1. AlRu (P6$_{3}$/mmc): MACE-MPA-0 (machine-learned potential) V/N 14 A^3/atom [lab value: AlRu (Pm-3m): volume = 13.39 Å³/atom (diffraction)]
2. LaGaO3 (R-3c), on the lattice of LaAlO3: PBEsol orientationally averaged effective hole mass (harmonic average) 1.177 m_0
3. TiNbCP (P4/mmm): PBEsol C$_{33}$ 482.2 GPa, C$_{44}$ 89.74 GPa, Hill-averaged Poisson ratio 0.244, speed of sound (longitudinal, polycrystalline) 8.117 km/s, polycrystalline shear wave velocity 4.725 km/s, Θ$_{D}$ (elastic) 664.7 K
4. Cu$_{3}$Ni (P-6m2): PBEsol C$_{13}$ 105.0 GPa, C$_{33}$ 320.2 GPa, C$_{44}$ 51.03 GPa, Hill-averaged Poisson ratio 0.337, speed of sound (longitudinal, polycrystalline) 5.363 km/s, polycrystalline shear wave velocity 2.661 km/s
5. cubic Li3Bi (Fm-3m): PBEsol V/N 18 A^3/atom
6. Ti$_{4}$Mo$_{2}$CN (P-3m1): PBE density of states within about 0.2 eV of the Fermi energy 0.886 states/eV per atom
7. AlIn$_{3}$ (Pm-3m): PBEsol mass density 6.554 g/cm³, average distance from each atom to its closest neighbor 3.216 Å, unit cell dimension a 4.549 Å, mean Al–neighbor distance (12 nearest neighbors) 3.216 Å, mean In–neighbor distance (12 nearest neighbors) 3.216 Å
8. AlB2-type MgB2 (P6/mmm), at 20 GPa: PBEsol (remark: doubtful) resistivity ρ at 300 K 4 uOhm cm [lab value: MgB2 (AlB2 type, P6/mmm) at ambient pressure: resistivity = 8 μΩ cm (273 K)]
9. NaTlO$_{2}$ (R-3m): r2SCAN conduction-band effective mass 0.26 m_0
10. TiHfCN (P4/mmm): MACE-MPA-0 (machine-learned potential) (remark: without LO-TO splitting) highest optical phonon frequency at Γ 558 cm-1
11. GaAlP$_{2}$ (P3m1): PET-OMat-S (machine-learned potential) V/N 21 A^3/atom
12. Ruddlesden-Popper Ba$_{2}$SnO$_{4}$, under 4.5 GPa: PBEsol conduction-band effective mass 0.39 m_0
13. rock salt ScAs (Fm-3m), biaxially strained by +1.2% in the (001) plane: r2SCAN out-of-plane (c-axis) ρλ product 54.28 10⁻¹⁶ Ω m², E$_{strain}$ 4.045 meV/atom, direction-averaged in-plane stress σ$_{ip}$ (positive for tension) 2.533 GPa
14. hcp Y, biaxially strained by +0.75% in the (11-20) plane: PBEsol+SOC density of states within about 0.2 eV of the Fermi energy 1.978 states/eV per atom, average Fermi velocity 2.543 10⁵ m/s
15. antifluorite Na$_{2}$O: PET-MAD-S 1.6+D3(BJ) (machine-learned potential) (remark: doubtful) average lattice thermal conductivity at 300 K 11.21 W m-1 K-1, isotopically pure lattice thermal conductivity κ$_{pure}$ at 300 K, averaged over x, y and z 11.22 W m-1 K-1
16. chalcopyrite CuInS$_{2}$: PBEsol G$_{Hill}$ 26.55 GPa, Hill-averaged Young's modulus 71.31 GPa, C$_{11}$ 96.17 GPa, C$_{12}$ 64.70 GPa, C$_{13}$ 65.74 GPa, C$_{33}$ 97.12 GPa
17. CdAgSb (F-43m): PBEsol bulk modulus B$_{0}$ 73 GPa
18. rhombohedral GeSe (R3m): PET-OMAD-S (machine-learned potential) average lattice thermal conductivity at 300 K 4.223 W m-1 K-1, in-plane (⊥ c) lattice thermal conductivity at 300 K 4.514 W m-1 K-1, c-axis κ$_{lat}$ at 300 K 3.643 W m-1 K-1, isotopically pure lattice thermal conductivity κ$_{pure}$ at 300 K, averaged over x, y and z 4.353 W m-1 K-1 [lab value: GeSe (Pnma): thermal conductivity = 1.57 W/(m K) (polycrystal, 94% dense, 300 K, laser flash), thermal conductivity = 2.2 W/(m K) (polycrystal, 300 K), thermal conductivity = 2.5 W/(m K) (300 K)]
19. TiMoN (P3m1): PBEsol mass density 7.312 g/cm³, average distance from each atom to its closest neighbor 2.065 Å, unit cell dimension a 2.992 Å, lattice constant c 4.622 Å, avg. NN distance at the N site (6 neighbors) 2.073 Å
20. rock-salt BaSe (Fm-3m): PBEsol G$_{Hill}$ 23.15 GPa, Hill-averaged Young's modulus 58.29 GPa, C$_{11}$ 94.54 GPa, C$_{12}$ 13.14 GPa, C$_{44}$ 15.57 GPa
21. MgCd2Te3 (P3m1): PW91 E$_{f}$ -0.5 eV atom⁻¹
22. MgTe (Cmc21): LDA orientationally averaged effective hole mass (harmonic average) 0.434 m_0
23. TiWAl2 (P4/mmm), on the lattice of TiCuAl2: PBE (remark: doubtful) average Fermi velocity 3.114 10⁵ m/s
24. AlB2-type NbB$_{2}$, -2% uniaxial strain parallel to [11-20]: PET-MAD-S 1.6 (machine-learned potential) lowest q = 0 optical phonon frequency ν$_{opt}$ (minus sign if imaginary) 402.7 cm-1
25. Sr$_{3}$SnTe$_{4}$ (Pm-3m): r2SCAN calculated band gap 0.9 eV
26. GaSbBP$_{3}$ (P3m1), using the GaAlBP$_{3}$ cell parameters: PBE density of states within about 0.2 eV of the Fermi energy 0.499 states/eV per atom
27. BeZn2S3 (P3m1), +1% biaxial strain in the (10-10) plane: PBEsol calculated direct band gap 2.610 eV
28. Ga$_{2}$InN$_{3}$ (I-4m2): LDA V/N 13 A^3/atom
29. Nowotny–Juza LiCdN: PET-OMat-S (machine-learned potential) V/N 13 A^3/atom
30. tetragonal PtS, +0.5% uniaxial strain parallel to [001]: GFN1-xTB (tight binding) (remark: doubtful: it relaxed to a cell whose proportions differ from the given one's by over 8%) E$_{strain}$ 0.128 meV/atom, uniaxial stress σ (positive in tension) 0.428 GPa
31. B2 CoAl (Pm-3m), +1% uniaxial strain parallel to [001]: r2SCAN density of states within about 0.2 eV of the Fermi energy 0.353 states/eV per atom, polarization-averaged intraband plasma energy 3.792 eV, basal-plane Drude plasma energy ħω_p 3.752 eV, c-axis unscreened plasma energy 3.871 eV, ⟨ρλ⟩ (orientational average) 19.56 10⁻¹⁶ Ω m², basal-plane ρλ 20.48 10⁻¹⁶ Ω m²
32. zinc blende InP: GLLB-SC calculated band gap 1.5 eV [lab value: band gap = 1.35 eV (300 K)]